First-principles data

Formula & Space group & Case & Method & Remark & Result & experimental value \\
\hline
HfTiN$_{2}$O & I4mm, No. 107 & ε$_{biax}$ = -1.6% in the (110) plane & HSE12 & - & theoretical minimum vertical band gap 2.683 eV & - \\
NbPtCu$_{4}$ & F$\bar{4}$3m, No. 216 & ε$_{biax}$ = +0.8% in the (110) plane & HSE & - & theoretical E$_{g}$ 0.00 eV & - \\
Mg$_{2}$Hg$_{2}$ZnS$_{5}$ & R3m, No. 160 & ε$_{biax}$ = -2.25% in the (11$\bar{2}$0) plane & HSE & - & theoretical minimum vertical band gap 1.489 eV; E$_{strained}$ − E$_{unstrained}$ 7.233 meV per atom; average in-plane normal stress (+ tensile, − compressive) -2.169 GPa & - \\
W$_{2}$S$_{3}$Te & P3m1, No. 156 & +1% uniaxial strain parallel to [11$\bar{2}$0] & r2SCAN+D3(BJ) & without LO-TO splitting & highest phonon wavenumber at q = 0 (without LO–TO splitting) 425 cm⁻¹ & - \\
Sr2AlNbO6 & I4/m & -2.4% uniaxial strain along [110] & BEEF-vdW & doubtful & E$_{strained}$ − E$_{unstrained}$ 5.429 meV per atom; σ$_{uniaxial}$ (tensile > 0) -5.988 GPa & - \\
MgAg$_{2}$SnTe$_{4}$ & I$\bar{4}$, No. 82 & - & WC & without LO-TO splitting & highest phonon wavenumber at q = 0 (without LO–TO splitting) 256 cm⁻¹ & - \\
La$_{2}$CuAl$_{3}$ & Cm, No. 8 & - & r²SCAN & doubtful & dimensionless electron–phonon coupling λ$_{el}$-ph 0.230; electron mean free path at 300 K 9.925 nm & - \\
K$_{4}$CdBi$_{2}$ & R$\bar{3}$m, No. 166 & - & PET-OMAD-S (machine-learned potential) & - & lowest zone-centre optic mode frequency (negative when imaginary) 20.19 cm⁻¹ & - \\
Hf$_{3}$ZrO$_{8}$ & P$\bar{4}$3m, No. 215 & - & PET-OMat-S (machine-learned potential) & - & volume 11.1 Å³/atom & - \\
MgPtNiAl & F$\bar{4}$3m, No. 216 & - & EAM (force field) & without LO-TO splitting & highest phonon wavenumber at q = 0 (without LO–TO splitting) 329 cm⁻¹ & - \\
Zr2Ta3Nb3O12 & P1 & - & r²SCAN & - & theoretical E$_{g}$ 1.19 eV & - \\
MgMnNi4Au2N2 & I4/mmm & - & HISS & not the ground state & theoretical E$_{g}$ 0.00 eV & - \\
zircon (ZrSiO$_{4}$) & - & ε$_{biax}$ = +4.5% in the (110) plane & r²SCAN & - & volume 11.3 Å³/atom & unstrained ZrSiO4 (I41/amd): volume = 10.93 Å³/atom (diffraction) \\
NiCu$_{2}$Si & I4/mmm, No. 139 & - & GGA-PBEsol & - & second-order elastic constant C$_{13}$ 142.2 GPa; second-order elastic constant C$_{33}$ 265.2 GPa; second-order elastic constant C$_{44}$ 86.13 GPa; Poisson's ratio (Hill) 0.366 & - \\
In$_{7}$Zn$_{2}$ & P$\bar{3}$1m, No. 162 & - & HSE & - & volume 24.4 Å³/atom & - \\
MgHgSn2P4 & I-4 & - & r²SCAN & - & density ρ 4.827 g/cm³; mean distance to the closest neighbouring atom 2.531 Å; length of lattice vector a 5.910 Å; cell parameter along the c axis 11.55 Å; avg. distance from P to its 4 NNs 2.540 Å & - \\
BSeF & R3m, No. 160 & - & LDA & doubtful: it includes the strain energy of another functional's geometry & formation energy per atom -1.39 eV per atom & - \\
LaScS$_{3}$ & Cmcm, No. 63 & - & DD-RSH-CAM & - & theoretical minimum vertical band gap 2.126 eV & - \\
hexagonal MnCoGe & P63/mmc & -3% uniaxial strain along [11-20] & r²SCAN & - & density of states N(E) averaged over approximately E$_{F}$ ± 0.2 eV 0.412 states/eV per atom; spin polarization ratio near the Fermi energy -4.76 %; maximum site-projected spin moment 3.634 μ_B; E$_{strained}$ − E$_{unstrained}$ 7.824 meV per atom; σ$_{uniaxial}$ (tensile > 0) -6.459 GPa & MnCoGe (hexagonal Ni2In-type, P63/mmc): ordered moment = 2.4 μB (for Mn, NMR) \\
W$_{2}$CrMo$_{3}$ & Amm2, No. 38 & - & RPA@r2SCAN & - & formation energy per atom 0.03 eV per atom & - \\
Ti$_{5}$Mn$_{3}$Ge$_{4}$ & C2/m, No. 12 & - & GGA-PBEsol & - & total magnetic moment per atom 0.33 μ_B/atom & - \\
Sr$_{2}$AgCu & R3m, No. 160 & - & GGA-PBEsol & - & volume 32.6 Å³/atom & - \\
Ga$_{4}$AlP$_{3}$As$_{2}$ & Imm2, No. 44 & - & r2SCAN+D4 & doubtful: it includes the strain energy of another functional's geometry & formation energy per atom -0.52 eV per atom & - \\
Pb$_{4}$Cd$_{2}$S$_{3}$Se$_{3}$ & C2/m, No. 12 & +0.75% uniaxial strain parallel to [010] & PET-OMat-S (machine-learned potential) & - & E$_{strained}$ − E$_{unstrained}$ 0.274 meV per atom; σ$_{uniaxial}$ (tensile > 0) 0.448 GPa & - \\